formula  symmetry  case  method  remark  result  measured
CdCuO2  R3m  -  MACE-MPA-0 (machine-learned potential)  -  V/N 14.2 Å³ per atom  -
BaC₂Hf  No. 160  -  PBE  -  avg. Fermi velocity v_F 1.919 10⁵ m/s  -
Co9Cu  Amm2  -  r2SCAN+rVV10  -  density of states within about 0.2 eV of the Fermi energy 0.735 states/eV per atom; spin polarisation in the vicinity of the Fermi level -65.51 %; maximum local spin moment 1.943 Bohr magnetons  -
ordered Hf₀.₅Zr₀.₅O₂  No. 115  +2% uniaxial deformation along [001]  r2SCAN  -  calculated minimum direct band gap 4.920 eV  -
Co₆Ge₅SiZr  No. 183  P = 5 GPa  PBEsol  -  lattice constant a 4.925 Å; c lattice constant 7.646 Å; ρ 8.643 g/cm^3; average nearest-neighbour interatomic distance 2.403 Å; shortest Co–neighbor distance in the first coordination shell 2.376 Å; maximum distance from Co to its first-shell neighbors 2.572 Å  -
Mn3Cu3ZnAl5  P4mm  -  PBEsol  -  total magnetic moment per atom 0.53 μ_B/atom  -
C₃GeNb₃Sn  No. 6  -  PET-MAD-S 1.6 (machine-learned potential)  -  V/N 16.9 Å³ per atom  -
Cr₂LaO₆Y  No. 146  P = 5 GPa  r2SCAN  -  directionally averaged hole effective mass (harmonic mean) 3.889 mₑ; maximum local spin moment 2.740 Bohr magnetons  -
VN  P63/mmc  -3% biaxial strain in the (0001) plane  rSCAN  -  calculated E_gap 0.00 eV  unstrained VN (NaCl type, Fm-3m): band gap 0 eV (a metal, no gap)
CoNiZn2O4  C2/m  -  PBE+U  -  total magnetic moment per atom 0.00 μ_B/atom  -
BMgNaO₃  No. 15  +1% uniaxial deformation along [100]  PBE+D3(BJ)  -  directionally averaged hole effective mass (harmonic mean) 1.581 mₑ  -
PtS₄Sn  No. 10  -  PBE+D3(BJ)  -  effective mass of electrons 0.48 mₑ  -
4H-SiC  P63mc  -  HSE06  -  calculated E_gap 3.31 eV  band gap 3.2 eV (4H, 298 K)
PbSnO3  Amm2  -3% uniaxial strain along [001], other dimensions held  PBE  -  E_strain 8.346 meV atom⁻¹; σ (uniaxial, tension positive) -6.291 GPa  -
Ba₂CaMoO₆  No. 87  -  PBE  -  softest optical mode frequency at q = 0 (negative if unstable) 27.98 cm-1; orientationally averaged electronic relative permittivity ε_r,∞ 4.788; polarization-averaged long-wavelength refractive index 2.188; refractive index difference n_e − n_o 0.014  -
Sr2PdAu3Ge4  Ibam  Ibam order with 50% unlike pairs  PBEsol  -  calculated E_gap 0.00 eV  -
Hf2N2O  Cc  -  PBE  -  directionally averaged hole effective mass (harmonic mean) 1.105 mₑ  -
Ca₂HN  No. 164  -  LAK  -  V/N 16.5 Å³ per atom  Ca2HN (Fd-3m): volume 16.28 Å³/atom (293 K, diffraction)
ZnSnO2  -  sheet  PBE  -  average nearest-neighbour interatomic distance 2.044 Å; thickness excluding van der Waals radii 2.677 Å; lattice constant a 3.871 Å; lattice constant b 7.699 Å; mean distance between the zinc site and the 4 closest atoms 2.018 Å  -
AuBiIn₂  No. 216  -  PBE+D3(BJ)  doubtful: it includes the strain energy of another functional's geometry  formation enthalpy 0.06 eV/atom  -
NiAl  P4/mmm  on the lattice of TiAl  PBE  -  average nearest-neighbour interatomic distance 2.825 Å; mean distance between the nickel site and the 12 closest atoms 2.842 Å  -
ordered Hf₀.₅Ti₀.₅Si  No. 11  -1.6% uniaxial deformation along [001]  PBEsol  -  lattice constant a 5.113 Å; lattice constant b 3.709 Å; c lattice constant 6.566 Å; ρ 7.537 g/cm^3; average nearest-neighbour interatomic distance 2.518 Å; shortest Ti–neighbor distance in the first coordination shell 2.572 Å  -
La₅N₄Sb  No. 12  -  PBE+D3  -  density of states within about 0.2 eV of the Fermi energy 0.170 states/eV per atom  -
Al₄CuRu  No. 129  -  PET-OMat-S (machine-learned potential)  without LO-TO splitting  highest Γ-point phonon frequency 308 cm-1  -